PBEsol run on Ca2Cd6SiGe [P4mm], -2.4% uniaxial strain along [001], other dimensions held finished: uniaxial stress, positive in tension = -2.679 GPa
PBE run on WVO4 [Cmmm], +0.5% biaxial strain in the (010) plane finished: volume = 11 Å³ per atom
PBE run on CaCu3Sn4O12 [Im-3] finished: volume = 12 Å³ per atom
PBEsol run on SnSi4C2Ge3 [Cm], +2% strain along [001], no Poisson relaxation finished: density of states within about 0.2 eV of the Fermi level = 0.070 states/eV per atom, energy relative to the unstrained cell = 4.890 meV/atom, uniaxial stress, positive in tension = 4.535 GPa
r2SCAN run on Ni3Si [Pm-3m] finished: volume = 10 Å³ per atom
PBE run on FeScCa4 [Pnma] finished: volume = 32 Å³ per atom
PET-OMat-S+D3(BJ) (machine-learned potential) run on alpha-quartz SiO2, ε_biax = +2% in the (0001) plane, all other strains zero finished: energy relative to the unstrained cell = 3.110 meV/atom, mean in-plane stress, positive in tension = 1.937 GPa
PET-MAD-S 1.6 (machine-learned potential) run on GaAl3O6 [R-3] finished: volume = 9 Å³ per atom
PW91 run on NiTeSe [P3m1], ε_[0001] = +2%, uniaxial finished: volume = 21 Å³ per atom
PBEsol run on CdF2, sheet finished: ionization potential = 8.7 eV
SevenNet-l3i5 (machine-learned potential) run on AuPtCs2O6 [Fm-3m] finished: formation energy = -0.2 eV per atom
optB88-vdW run on CrWTe4 [P-6m2], biaxially strained by +2.4% in the (0001) plane finished: density of states within about 0.2 eV of the Fermi level = 0.362 states/eV per atom, spin polarisation near the Fermi level = 79.56 %, largest spin moment on one atom = 2.680 μB
PBE+D2 run on Ga4In2P3As3 [P3m1] finished: computed band gap = 0.0 eV
LAK run on MgReSbBi [I4/mmm], under 3 GPa pressure finished: density of states within about 0.2 eV of the Fermi level = 0.677 states/eV per atom
PBEsol run on C15 Zn2Zr finished: density = 7.650 g/cm³, mean distance to the nearest neighbour = 2.721 Å, lattice constant a = 7.278 Å, mean distance from the Zn site to its 6 nearest neighbours = 2.573 Å [measured: density = 7.16 g/cm³ (cubic), a = 7.397 Å (diffraction)]
PBEsol run on B5P3As2 [R3m], ε_[0001] = -1.5%, uniaxial finished: lattice constant a = 3.276 Å, lattice constant c = 39.46 Å, density = 4.032 g/cm³, mean distance to the nearest neighbour = 1.960 Å, shortest distance from P to its first shell of neighbours = 1.925 Å, longest distance from P to its first shell of neighbours = 1.990 Å
r2SCAN run on Pd3Ir [C2/c], on the lattice of Pd3Ni finished: mean distance to the nearest neighbour = 2.671 Å, mean distance from the Ir site to its 12 nearest neighbours = 2.710 Å
PBEsol run on CrAgSe2 [R3m], alternating spin-up and spin-down (10-11) planes finished: net magnetic moment = 0.0 μB per atom [measured: CrAgSe2 (hexagonal delafossite-type, polar R3m): saturation moment per atom = 0.7 μB (single crystal, in a saturating field, pulsed-field magnetization)]
LDA run on h-BN finished: mean electron effective mass = 0.50 electron masses
PBE+U run on Cs2CoF4 [I4/mmm] finished: largest spin moment on one atom = 2.800 μB
SevenNet-0 (machine-learned potential) run on Ni2CoIrSi8 [Cm] finished: bulk modulus = 160 GPa
optB88-vdW run on In3AlN4 [Pm], +1.5% biaxial strain in the (100) plane finished: hole mass (harmonic mean over directions) = 0.183 m_e
WC run on ZrS2, sheet, uniaxial strain of -0.75% parallel to the shortest primitive vector finished: ionization potential = 6.3 eV
WC run on NiAs-type VP [P63/mmc] finished: density of states within about 0.2 eV of the Fermi level = 0.644 states/eV per atom
PBE run on Pd2Ge [P63/mmc] finished: volume = 15 Å³ per atom
PBE0 run on Sr2TiPbO6 [P4/mmm] finished: computed smallest direct gap = 2.686 eV
HSE06 run on Al3PAs2 [I-4m2] finished: computed smallest direct gap = 2.520 eV
PBEsol run on BiNbLi2O6 [R3], biaxially strained by -2% in the (0001) plane finished: energy relative to the unstrained cell = 7.823 meV/atom, mean in-plane stress, positive in tension = -4.997 GPa
PBE+D3(BJ) run on AlN [F-43m] finished: volume = 11 Å³ per atom [measured: AlN (P63mc): volume = 10.43 Å³/atom (diffraction)]
SevenNet-0 (machine-learned potential) run on Pb2SeTe [R-3m] finished: elastic constant C44 = 32.44 GPa, Poisson's ratio (Hill average) = 0.287, longitudinal speed of sound in a polycrystal = 2.963 km/s, transverse speed of sound in a polycrystal = 1.620 km/s, elastic Debye temperature = 168.1 K
optB88-vdW run on ReMoS3Se [Pmm2] finished: density of states within about 0.4 eV of the Fermi level = 0.425 states/eV per atom
PBEsol run on NiZr2 [I4/mcm] finished: formation energy = -0.3 eV per atom [measured: formation enthalpy = -93.5 kJ/mol (by direct synthesis calorimetry)]